DFT results

Formula & Symmetry & Case & Method & Remark & Result & expt. \\
\hline
gold(III) chloride & P21/c & +1% equibiaxial strain in (001) & HSE06+D3 & - & average volume per atom 29 Å³/atom & unstrained AuCl3 (P21/c): volume 26.81 Å³/atom (diffraction) \\
Zr4NiGa & P4/mcc & - & DFT (r2SCAN) & - & ρ 7.032 g/cm³; mean nearest-neighbour distance 2.728 Å; unit cell dimension a 6.623 Å; length of lattice vector c 5.312 Å; average nearest-neighbor distance at the 10-coordinate Ni site 2.743 Å & - \\
In5N3As2 & I4/mmm & - & PET-OMAD-S (machine-learned potential) & - & Hill shear modulus 26.70 GPa; Hill Young's modulus E_H 72.38 GPa; single-crystal elastic constant C11 137.6 GPa; single-crystal elastic constant C12 68.69 GPa; single-crystal elastic constant C13 65.84 GPa; single-crystal elastic constant C33 92.53 GPa & - \\
Au4Ga3Bi3 & P3m1 & -0.5% biaxial strain in the (0001) plane & DFT (r2SCAN) & - & calculated VBM–CBM gap 0.0 eV & - \\
Sr2ScNbO6 & I4/m & - & HSEsol & - & calculated VBM–CBM gap 4.5 eV & - \\
Mo2TiSi2C5 & P3m1 & - & DFT (r2SCAN) & - & E_form 0.1 eV per atom & - \\
Sr3ZnO4 & Pm-3m & - & rigid-ion Morse (force field) & - & Hill shear modulus 46.04 GPa; Hill Young's modulus E_H 116.3 GPa; single-crystal elastic constant C11 177.1 GPa; single-crystal elastic constant C12 34.03 GPa; single-crystal elastic constant C44 34.02 GPa; ν_VRH 0.263 & - \\
LaYSn2Sb2O12 & P31m & +2.25% biaxial strain in the (0001) plane & TPSS & - & calculated VBM–CBM gap 1.7 eV & - \\
V3Mo4 & I4/mmm & - & MS-PBEl & doubtful: it includes the strain energy of another functional's geometry & E_form -0.1 eV per atom & - \\
carbon dioxide & Pa-3 & under 8 GPa & r2SCAN-L & - & calculated direct band gap 7.564 eV & - \\
Pb2HgSTeSe & Cm & - & MACE-MPA-0 (machine-learned potential) & - & wavenumber of the lowest-lying optical phonon at the Brillouin zone centre (negative if imaginary) -59.51 cm^-1 & - \\
AuGe4 & Ccce & (010) in-plane biaxial strain of +2.4%, no out-of-plane cell relaxation & hybrid DFT (HSE06) & - & near-Fermi-level density of states (DOS, window half-width ≈ 0.2 eV) 0.356 states/eV per atom; strain energy 11.83 meV per atom; mean in-plane stress σ_∥ (positive = tensile) 3.765 GPa & - \\
KTlI2 & R-3m & under 8 GPa & DFT (PBEsol) & - & average volume per atom 31 Å³/atom & - \\
CaTa2Sb2O11 & Cm & - & DFT (r2SCAN) & doubtful & direction-averaged hole mass m_h (harmonic mean) 5.117 m_e & - \\
BaPbHfNbO6 & I-4m2 & - & PBEsol+DMFT & - & calculated VBM–CBM gap 0.0 eV & - \\
ilmenite-type MgGeO3 & R-3 & +1% uniaxial strain along [0001], other dimensions held & PET-OMAD-S (machine-learned potential) & - & strain energy 0.834 meV per atom; uniaxial normal stress (compression negative) 2.715 GPa & - \\